Computed values

Q: What does LDA give for Ti2Hf3WC3 (P3m1)?
A: The electronic DOS in a window of about ±0.2 eV centered on the Fermi energy is 0.781 states/eV per atom.

Q: What does HSE give for LaZn4In (Cmmm) (on the lattice of LaCu4In)?
A: The electronic DOS in a window of about ±0.2 eV centered on the Fermi energy is 0.216 states/eV per atom.

Q: What does HSE give for BaSr3Ga4Si4 (P-6m2)?
A: The electronic DOS in a window of about ±0.4 eV centered on the Fermi energy is 0.324 states/eV per atom, the highest phonon frequency at q = 0 for the cell used in the calculation is 369.5 1/cm and the energy of mixing ΔE_mix (reference states: SrGaSi and BaGaSi, both in space group P-6m2) is 6.051 meV per atom.

Task: estimate the GGA-PBEsol result for NaAlH4 (Cmcm) (remark: doubtful: two programs disagree under PBEsol).
Answer: lowest zone-center optical phonon frequency (negative if imaginary) 34.18 1/cm

Task: estimate the r²SCAN+SOC result for TaNb2WP4 (Pmm2).
Answer: volume 15 A^3/atom

Q: What does GAM give for Ba2Sr4Ni2SO7 (P-1) (remark: doubtful: it includes the strain energy of another functional's geometry)?
A: The E_f is -1.7 eV atom⁻¹.

Task: estimate the WC result for SrMg2Sn2 (I4/mmm) (remark: doubtful: it includes the strain energy of another functional's geometry).
Answer: E_f -0.5 eV atom⁻¹

Task: estimate the MACE-MPA-0 (machine-learned potential) result for BaCaIr2Ge6 (Amm2) (at 3 GPa) (remark: without LO-TO splitting).
Answer: maximum zone-center phonon frequency (no LO-TO splitting) 247 1/cm

Q: What does HSE give for Cd4MgZnSe5Te (Cm) (-3% biaxial strain in the (001) plane, other dimensions held) (remark: without LO-TO splitting)?
A: The maximum zone-center phonon frequency (no LO-TO splitting) is 322 1/cm.

Q: What does r²SCAN give for In2S3 (C2/m) (+2% biaxial strain in the (001) plane)?
A: The strain energy Es is 6.229 meV per atom and the mean in-plane stress (negative in compression) is 2.049 GPa.

Q: What does r²SCAN give for NiTe (R-3m) (+2% uniaxial strain along [1-100])?
A: The electronic DOS in a window of about ±0.2 eV centered on the Fermi energy is 0.665 states/eV per atom and the average electron speed at the Fermi level is 5.137 10⁵ m/s.

Q: What does SevenNet-0 (machine-learned potential) give for cubic Fe3O4 (+1.5% uniaxial strain along [001])?
A: The volume is 11 A^3/atom.
Measurements on unstrained Fe3O4 (Fd-3m) find a volume of 10.51 Å³/atom (14 K, diffraction).

Task: estimate the r²SCAN result for Mg2Zn3S4Se (I-4m2).
Answer: lowest zone-center optical phonon frequency (negative if imaginary) 59.87 1/cm, direction-averaged optical dielectric constant 4.815, directionally averaged long-wavelength refractive index 2.194 and signed birefringence (nε − nω) -0.032

Q: What does r²SCAN+D3(BJ)-ATM+SOC give for kesterite-type Cu2ZnGeTe4 (-0.5% biaxial strain in the (001) plane)?
A: The strain energy Es is 0.312 meV per atom and the mean in-plane stress (negative in compression) is -0.375 GPa.

Q: What does LDA give for Rb2ScCl5 (P4/mmm) (on the lattice of Cs2ScCl5)?
A: The calculated lowest direct band-gap energy E_dir is 3.407 eV.

Task: estimate the mTASK result for tetragonal LaVO4 (I4_1/amd).
Answer: calculated electronic band gap 4.2 eV
As measured, LaVO4 (monoclinic monazite, P21/c) has a band gap of 3.5 eV (powder).

Q: What does LDA give for beta-InSe (P6_3/mmc) (remark: without LO-TO splitting)?
A: The maximum zone-center phonon frequency (no LO-TO splitting) is 232 1/cm.
In experiments on it, the highest zone-centre phonon is 227 cm⁻¹ (micro-Raman at room temperature).

Task: estimate the GGA-PBEsol result for LiIrSe2 (R-3m) (-3% biaxial strain in the (11-20) plane) (remark: doubtful).
Answer: εs 31

Q: What does GGA-PBEsol give for ZnCd2Se3 (I212121) (remark: doubtful: the gap is so narrow that the bands may be crossed or inverted)?
A: The calculated electronic band gap is 0.1 eV.
Measurements on ZnCd2Se3 (alloy, P63mc) find a band gap of 1.99 eV (295 K, photoluminescence).

Task: estimate the r²SCAN result for Hf2InN (P6_3/mmc) (+3% biaxial strain in the (11-20) plane).
Answer: lowest zone-center optical phonon frequency (negative if imaginary) 45.83 1/cm

Task: estimate the r²SCAN result for TiGe (Pnma) (on the lattice of TiSi).
Answer: mean nearest-neighbor separation 2.501 angstrom and mean distance d_avg of the 9 nearest atoms from the Ge site 2.587 angstrom

Q: What does r²SCAN give for NiZnTe (P4/nmm)?
A: The E_f is -0.1 eV atom⁻¹.

Task: estimate the GGA-PBEsol result for Sc3Co6ZnIn2 (C2/m).
Answer: Debye temperature from elastic constants 397.1 K

Task: estimate the r²SCAN result for HfNbV2C4 (Pmm2) (on the lattice of HfNbTi2C4).
Answer: mean nearest-neighbor separation 2.170 angstrom and mean distance d_avg of the 6 nearest atoms from the V site 2.193 angstrom

Q: What does MS2 give for PtNi3Si2 (P4mm)?
A: The E_f is -0.5 eV atom⁻¹.

Q: What does LAK give for HfRu2TiO8 (Cmm2)?
A: The electronic DOS in a window of about ±0.4 eV centered on the Fermi energy is 0.448 states/eV per atom.

Task: estimate the SevenNet-l3i5 (machine-learned potential) result for Cd3Zn2Se4Te (Imm2).
Answer: volume 28 A^3/atom

Q: What does HISS give for CdHgSTe (R3m) (-2.4% biaxial strain in the (10-10) plane)?
A: The calculated electronic band gap is 0.2 eV.

Q: What does PET-OMAD-S (machine-learned potential) give for ScYPtGa (Amm2)?
A: The bulk modulus K is 81 GPa.

Q: What does GGA-PBEsol give for CrMnAl (I4mm)?
A: The E_f is -0.2 eV atom⁻¹.

Q: What does r²SCAN give for SnPb4SeTe4 (C2/m) (+1% uniaxial strain along [001])?
A: The strain energy Es is 0.434 meV per atom and the uniaxial stress (+ tensile, − compressive) is 0.427 GPa.

Task: estimate the GGA-PBEsol result for NiRh3Si8 (Pm-3m).
Answer: E_f -0.6 eV atom⁻¹